First-principles data

Within DFT-LDA, the (110) surface of zinc blende AlP (5.8 Å film) is found to have an ionization potential of 5.90 eV.
Within r2SCAN meta-GGA, the (010) surface of Te2GeO6 in P21/c, No. 14 (10.3 Å film) is found to have an ionization potential of 7.12 eV.
Within DFT (PBEsol), a (0001)-oriented film of GaBa3N3 (about 8 Å thick (on the ordered crystal's own axes)) is found to have an ionization potential of 2.96 eV.
An ultrathin sheet of ordered In0.5Ga0.5Se in R3m, No. 160 (1 layer) was studied in PBEsol+D3 (remark: doubtful), where its ionization potential equals 5.60 eV.
Within PBE0@PBE, the (110) surface of rock salt TlI (12.6 Å film) is found to have an ionization potential of 6.19 eV. In experiments on TlI (Cmcm), the ionisation energy is 5.6 eV (photoelectric emission).
The (001) surface of trirutile ZnSb2O6 (18.7 Å film) was studied in HSE06@PBE, where its ionization potential equals 8.55 eV.
Within PBE0@PBE, the (110) surface of zinc blende GaP (9.7 Å film) is found to have an ionization potential of 6.11 eV. When it is measured, the ionisation energy is 6.01 eV ((110) face).
An ultrathin sheet of PbO in P4/nmm, No. 129 (1 layer) was studied in rVV10, where its ionization potential equals 4.75 eV.
Within HSE06@PBE, an ultrathin sheet of ordered W0.5Mo0.5O3 in Pm, No. 6 (1 layer) (remark: doubtful) is found to have an ionization potential of 9.93 eV.
The (11-20) surface of YNaS2 in R-3m, No. 166 (4.0 Å film) was studied in DFT (PBE), where its ionization potential equals 5.64 eV.
Within r2SCAN+D3(BJ), a sheet of Bi2S3 in R-3m (2 layers) is found to have an ionization potential of 6.36 eV.
Within optB88-vdW, an ultrathin sheet of HfSSe in P2/m, No. 10 (3 layers) is found to have an ionization potential of 6.09 eV.
Within DFT (PBE), the (10-10) surface of wurtzite BP in P63mc, No. 186 (11.1 Å film) is found to have an ionization potential of 5.03 eV.
The (11-20) surface of AgLiF2 in P63/mmc, No. 194 (7.3 Å film) was studied in PBE+D4, where its ionization potential equals 6.29 eV.
The (110) surface of ordered Sn0.5Si0.5O2 in C2221, No. 20 (15.3 Å film) was studied in RPBE, where its ionization potential equals 8.14 eV.
An ultrathin sheet of 1T-HfSe2 in P-3m1, No. 164 (5 layers) was studied in PBE+D3(BJ), where its ionization potential equals 5.43 eV.